We ran r2SCAN on Sr3NpO6 (R-3) and found that its theoretical energy gap is 2.27 eV.

We ran G0W0 with spin-orbit coupling on LaSb5O9 (Cm) and found that its theoretical energy gap is 3.57 eV.

We ran HSE06 on the barium calcium fluoride BaCaF4 (Cmc21) and found that its theoretical energy gap is 8.47 eV.

When Sr2BeN2 (C2/m) is calculated with HSE06, the theoretical energy gap is 1.71 eV.

We ran r2SCAN on Zr3Ti2Ga3 intermetallic (P63/mcm) and found that its theoretical energy gap is 0.00 eV.

We ran r2SCAN on Cu2GeSeS2 (Cmc21) and found that its theoretical energy gap is 0.48 eV.

When rocksalt LiCl is calculated with GW (G0W0@r²SCAN), the theoretical energy gap is 9.55 eV. When it is measured, the band gap is 9.5 eV (approximate, exciton absorption not clearly separated, optical absorption).

We ran r²SCAN+rVV10 on delta-K3AlF6 and found that its theoretical energy gap is 7.45 eV.

When Ruddlesden–Popper Ba3Zr2O7 is calculated with DD-r²SCANH with spin-orbit coupling, the theoretical energy gap is 5.68 eV.

We ran HSE06 on AlSbO4·H2O (P-1) and found that its theoretical energy gap is 4.05 eV.

We ran HSE06 on Mg5Te4S (Immm) and found that its theoretical energy gap is 0.93 eV.

We ran HSE06 on the potassium yttrium copper selenide KY2CuSe4 (Cmcm) and found that its theoretical energy gap is 1.72 eV.

We ran HSE06 on BeGeN2 (Pna21) and found that its theoretical energy gap is 5.03 eV. In the lab, BeGeN2 (Pmc21) shows a band gap of 4.9 eV (powder, diffuse reflectance).

When the silver bismuth fluoride AgBi2F12 (P-1) is calculated with r²SCAN+rVV10, the theoretical energy gap is 0.94 eV.

When LiAsO3 (R3c) is calculated with HSE06, the theoretical energy gap is 3.39 eV.

We ran HSE06 on Cs2Ba(SeO3)2 (R-3m) and found that its theoretical energy gap is 5.59 eV.

We ran HSE06 on the copper beryllium gallium selenide CuBeGaSe3 (Cc) and found that its theoretical energy gap is 1.85 eV.

We ran r2SCAN on Ba2PCl (R-3m) and found that its theoretical energy gap is 1.45 eV.

We ran GW (G0W0@HSE06) on In2AlN3 (Cmc21) and found that its theoretical energy gap is 2.52 eV.

We ran r2SCAN on A-site-ordered perovskite BiCu3Mn4O12 and found that its theoretical energy gap is 0.00 eV.

We ran r2SCAN on Sc4Ni3Pb4 intermetallic (R3) and found that its theoretical energy gap is 0.00 eV.

When K2LiInF6 (Fm-3m) is calculated with HSE06, the theoretical energy gap is 7.87 eV.

We ran HSE06 on BaSi7N10 (Pc) and found that its theoretical energy gap is 5.27 eV.

We ran evGW0 on Ca6ZrO8 (Fm-3m) and found that its theoretical energy gap is 7.22 eV.

When the magnesium molybdenum nitride Mg3MoN4 (I-42m) is calculated with HSE06, the theoretical energy gap is 3.66 eV.

We ran HSE06 on Be4Te3Se (I-42m) and found that its theoretical energy gap is 2.76 eV.

We ran HSE06 on IrSbS (Pca21) and found that its theoretical energy gap is 1.76 eV.

When Al8As7P (F-43m) is calculated with GW (G0W0@r²SCAN), the theoretical energy gap is 2.40 eV.

We ran r²SCAN+rVV10 on Cs2Th2Te5 (Cmce) and found that its theoretical energy gap is 0.52 eV.

We ran DD-RSH-CAM on CaAl2O4 (P21/m) and found that its theoretical energy gap is 8.80 eV.

When the sodium scandium selenide NaScSe2 (R-3m) is calculated with HSE06, the theoretical energy gap is 2.21 eV.

We ran HSE06 on C4H4N2 (Pnnm) and found that its theoretical energy gap is 3.89 eV.